{"formula": "SbIO2F4", "sg": "C2, #5", "xc": "r2SCAN+D4", "computed band gap [eV]": 2.16}
{"formula": "NaCuO2", "sg": "C2/m, #12", "xc": "strained cells' levels (r2SCAN, without spin-orbit coupling)", "holes' deformation potential [eV]": 1.0}
{"formula": "GeS2", "sg": "P4_2/nmc, #137", "xc": "r2SCAN+rVV10", "formation energy [eV/atom]": -0.37, "experiment": "GeS2 (phase not stated): formation enthalpy = -125.4 kJ/mol (298 K)"}
{"formula": "MgZn2As2", "sg": "P-3m1, #164", "xc": "r2SCAN+rVV10", "volume [Å³/atom]": 18.8}
{"formula": "rock salt LuSe", "sg": "Fm-3m, #225", "xc": "r2SCAN+rVV10", "volume [Å³/atom]": 21.7, "experiment": "volume = 21.67 Å³/atom (diffraction)"}
{"formula": "cubic ZnS", "xc": "r2SCAN", "density [g/cm³]": 4.13, "energy above competing phases [meV/atom]": -599, "cohesive energy [eV/atom]": 3.19, "experiment": "density = 4.09 g/cm³ (sphalerite), cohesive energy = 609 kJ/mol (zinc blende)"}
{"formula": "Rb2C3O3", "sg": "P-62m, #189", "xc": "r2SCAN", "static dielectric constant": 5.2}
{"formula": "Ca5P3H", "sg": "P6_3/mcm, #193", "xc": "HSE06", "net magnetic moment [μB/atom]": 0.00}